Formula	Symmetry	Method	Remark	ΔH_f [eV atom⁻¹]	expt.
MgPd₂Ag	P4/mmm	r²SCAN+rVV10	doubtful: it includes the strain energy of another functional's geometry	-0.42	-
WRuIr₂	P4/mmm	RPA@r²SCAN	-	-0.29	-
InAl₂AsP₂	P3m1	MS2	doubtful: it includes the strain energy of another functional's geometry	-0.53	-
Y₄Pt₃Pd	P4/mmm	DFT (LDA)	-	-1.12	-
Sc₅SbAs₄	Immm	SevenNet-0 (machine-learned potential)	-	-1.27	-
YCo₄Ga	F4̄3m	mBEEF	-	-0.20	-
Ag₂Cu₂TiSe₄	I4̄2m	r²SCAN+SOC	-	-0.57	-
In₄SSe₅	C2/m	DFT-r2SCAN	-	-0.62	-
TaPt₃	Pm3̄m	SevenNet-l3i5 (machine-learned potential)	-	-0.63	-
Heusler Co2FeIn	Fm-3m	DFT-PBEsol	-	0.07	-
ScSb₃Se₂Te₄	R3m	r²SCAN+D3(BJ)	-	-0.53	-
Au₂TeS	Cmc2₁	DFT-r2SCAN	doubtful: it relaxed to a cell whose proportions differ from the given one's by over 8%	0.05	-
Pb2NbO4	I4/mmm	r²SCAN+rVV10	-	-1.88	-
antimony telluride (Sb₂Te₃)	P2₁/m	MACE-MPA-0 (machine-learned potential)	-	-0.13	Sb2Te3 (rhombohedral, R-3m): formation enthalpy -56.5 kJ/mol (298 K)
RbSnAlF6	P1	GAM	doubtful: it includes the strain energy of another functional's geometry	-2.95	-
Sc₂TaC₂	C2/c	DFT-r2SCAN	-	-0.78	-
Pb₄SSe₂Te	R3m	PET-OMat-S (machine-learned potential)	-	-0.51	-
Cd4SnS3Se2	Imm2	DFT-PBEsol	-	-0.51	-
lithium hexafluorotitanate (Li₂TiF₆)	Fm3̄m	SCAN	-	-3.21	-
AuGa	I41/amd	r²SCAN-L	-	0.00	-
PtSn	P2₁3	PET-OMAD-S (machine-learned potential)	-	-0.35	PtSn (P63/mmc): formation enthalpy -117.2 kJ/mol (298 K, direct calorimetry)
VNi6In	P4/mmm	BEEF-vdW	-	-0.17	-
CsNaIn₂O₂	Cm	DFT-HSE06	-	-1.00	-
Ti₃WC₃N	R3m	rev-vdW-DF2	doubtful: it includes the strain energy of another functional's geometry	-0.98	-